WC run on ordered Hf0.5Ti0.5O2 (P-4m2, no. 115), 12 GPa finished: theoretical bandgap energy = 2.4 eV; vs experiment: Hf0.5Ti0.5O2 (orthorhombic, Pbcn): optical gap = 3.42 eV (film, annealed, indirect allowed transition, XPS Hf:Ti 0.38:0.62, optical absorption)
LAK run on Ge2SSb2SeTe3 (Cm, no. 8), 8 GPa finished: theoretical bandgap energy = 0.0 eV
B3LYP run on O6Pb2SnTi (P4/mmm, no. 123) finished: theoretical bandgap energy = 3.4 eV
PW91 run on rhombohedral AlLaO3 finished: theoretical bandgap energy = 4.1 eV; vs experiment: band gap = 5.5 eV (rhombohedral perovskite, single crystal, 300 K, VUV optical absorption)
HSE06@PBE run on B5N2P3 (Imm2, no. 44), +3% (010) biaxial strain finished: theoretical bandgap energy = 1.6 eV
DFT-PBE run on Ge2HfO8Zr (I-4, no. 82), 2.5 GPa finished: theoretical bandgap energy = 3.9 eV
WC run on ordered Hg0.5Zn0.5S (R3m, no. 160), -2.4% (11-20) biaxial strain finished: theoretical bandgap energy = 0.3 eV
DFT-PBE run on t-HfO2, +1.6% (001) biaxial strain finished: theoretical bandgap energy = 4.3 eV; vs experiment: unstrained HfO2 (phase not stated): band gap = 5.8 eV (approximate value)
GFN1-xTB (tight binding) run on ordered Si0.5Ge0.5 (Pmma, no. 51), +2% (010) biaxial strain finished: theoretical bandgap energy = 0.0 eV; vs experiment: Si0.5Ge0.5 (alloy, amorphous): optical gap = 1.45 eV (film, hydrogenated a-Si,Ge:H, about 50 at.% Ge, glow discharge, Tauc plot)
GW (G0W0@LDA) run on BN (F-43m, no. 216), [111] axis strained uniaxially by +1.5% finished: theoretical bandgap energy = 6.3 eV; vs experiment: unstrained BN (cubic, F-43m): band gap = 6.0 eV (uncertainty 0.5 eV, X-ray emission spectra)
HSE06@PBE run on cristobalite-type AsBO4, +2% (110) biaxial strain finished: theoretical bandgap energy = 6.4 eV
DFT-PBEsol run on AlCuPt (Imma, no. 74) finished: theoretical bandgap energy = 0.0 eV
PBE0@PBE run on BiFS2Sr (P4/nmm, no. 129) (remark: doubtful: the k-points may have missed a band edge, or a crossing of bands) finished: theoretical bandgap energy = 1.9 eV; vs experiment: band gap = 1.07 eV (tetragonal layered, powder, optical absorption)
DFT-PBEsol run on YScO3 (R-3c), on the lattice of YLuO3 finished: theoretical bandgap energy = 3.4 eV; vs experiment: YScO3 (amorphous): band gap = 6.0 eV (film)
DFT (r2SCAN) run on LaSc2S4Br (P4/mmm) finished: theoretical bandgap energy = 1.0 eV
DFT (r2SCAN) run on AlGa2BN4 (Cm), at 5 GPa finished: theoretical bandgap energy = 3.4 eV
GW (G0W0@PBE) run on CuAu-ordered GaP0.5As0.5, same cell size and shape as Al2PAs finished: theoretical bandgap energy = 1.7 eV; vs experiment: unstrained GaP0.5As0.5 (alloy, F-43m): band gap = 2.0 eV (300 K)
DFT (LDA) run on TiMo3Se4Te4 (P3m1), +2% biaxial strain in the (0001) plane finished: theoretical bandgap energy = 0.0 eV
DFT-PBE run on Cu2CoSnSe4 (I-42m) finished: theoretical bandgap energy = 0.0 eV
DFT-PBE run on NbO4V (I-4m2, no. 119), +1% (100) biaxial strain finished: theoretical bandgap energy = 0.0 eV
GLLB-SC run on Li4PCl (R-3m), -4.5% biaxial strain in the (0001) plane finished: theoretical bandgap energy = 2.2 eV
HSEsol run on Li2SnWS6 (R3) finished: theoretical bandgap energy = 1.2 eV
DFT-PBEsol run on MnRb2Te2 (Ibam, no. 72) finished: theoretical bandgap energy = 0.8 eV
HSE06@PBE run on O2Si (P1, no. 1), under biaxial strain of +1% in the (001) plane, other dimensions fixed finished: theoretical bandgap energy = 7.4 eV; vs experiment: unstrained O2Si (phase not stated): band gap = 9.0 eV (300 K)